Calculations on NaAlSnO4 (space group P-6) with the RPA on the volume (on PBEsol's orbitals) yield a V0 (RPA) of 10.59 A^3/atom.
Calculations on hexagonal lithium fluoride (LiF) (space group #194) with the RPA on the volume (on PBEsol's orbitals) yield a V0 (RPA) of 8.05 A^3/atom. As measured, LiF (Fm-3m) has a volume of 8.17 Å³/atom (diffraction).
Calculations on tetragonal sodium lutetium oxide (NaLuO₂) (space group #141) with the RPA on the volume (on PBE's orbitals) yield a V0 (RPA) of 13.06 A^3/atom.
Calculations on monoclinic Cu₂SiS₃ with the RPA on the volume (on PBEsol's orbitals) yield a V0 (RPA) of 17.59 A^3/atom.
Calculations on tetragonal lithium magnesium titanium oxide (Li₂MgTiO₄) (space group #91) with the RPA on the volume (on PBEsol's orbitals) yield a V0 (RPA) of 8.92 A^3/atom.
With the RPA on the volume (on PBEsol's orbitals), we obtain for BeB2S4 (space group I-4) a V0 (RPA) of 13.98 A^3/atom.
Calculations on Fr2MgSnTe4 (space group I-42m) with the RPA on the volume (on PBEsol's orbitals) yield a V0 (RPA) of 40.09 A^3/atom.
With the RPA on the volume (on PBE's orbitals), we obtain for trigonal Pb₂GeTe₃ (space group #156) a V0 (RPA) of 31.27 A^3/atom.